Computed values

| crystal | symmetry | system | measured | method | remark | result |
|---|---|---|---|---|---|---|
| YRbTe2 | No. 194 | - | - | r2SCAN+SOC | - | undoped conductivity over relaxation time (600 K) 1e-05 ×10¹⁸ per Ω m s |
| Ti2IrPd | P4/mmm | 193Ir Mössbauer spectrum | - | r2SCAN | - | quadrupole splitting (Ir) 0.72 mm/s; field gradient Vzz (Ir) 4.68 ×10²¹ V/m²; field gradient's asymmetry (Ir) 0.00 |
| amorphous silicon-nitrogen-oxygen (40 at.% Si, 40 at.% N and 20 at.% O) | - | Co substitutional on Si, mean over sites | - | HSE06 | this method failed its lab check in oxides; a learned potential made the glass; only 1 of 6 sites gave a value | effective correlation energy U (charge -1) 1.36 eV |
| C2/c CaAl4O7(11-1) deposited on I4/mmm Bi2O2Se(103) | - | - | - | r2SCAN+rVV10 with HSE06 band edges | - | conduction offset (film less substrate) 2.73 eV |
| Cmcm ZrSi2(010) on a P63mc AlN(11-20) substrate | - | - | - | r2SCAN+rVV10 | - | interface dipole 1.01 eV |
| FeNaI4 | No. 82 | - | - | r2SCAN+SOC | - | orbital moments (spins along c, I) 0.033 μB; orbital moments (spins along a, I) 0.033 μB |
| CoP2 | P21/c | on the r2SCAN structure | band gap 0.34 eV (powder, temperature dependence of resistivity) | G0W0 from r2SCAN | - | theoretical band gap 0.80 eV |
| Tc2FeO8 | No. 12 | - | - | r2SCAN | - | spin wave stiffness 100 meV Å²; exchange stiffness 1.0 pJ/m |
| GaNpSn2Br8 | P2/m | - | - | r2SCAN+rVV10 shifted to the HSE06 gap | - | refractive index at 589 nm (along b) 2.21; refractive index at 589 nm (at 19° from c) 2.23; refractive index at 589 nm (at 20° from a) 2.27 |
| monoclinic WO3 | P21/c | Gd on W's site, site 4e at 0.03 0.03 0.28, in the growth that favours it most | - | r2SCAN with HSE06 band edges | - | formation energy with Fermi level at valence band top (charge +3) 2.66 eV; formation energy with Fermi level at valence band top (charge -3) 9.63 eV |
| ZnO | No. 186 | Cl substitutional on O, site 2b at 1/3 2/3 0.29, in the growth that favours it most | - | r2SCAN with HSE06 band edges | further charges may be stable | formation energy with Fermi level in mid gap -0.48 eV |
| ZnIr2Nb | No. 139 | 193Ir Mössbauer spectrum | - | r2SCAN | - | quadrupole splitting (Ir) 1.61 mm/s; field gradient Vzz (Ir) 10.4 ×10²¹ V/m²; field gradient's asymmetry (Ir) 0.00 |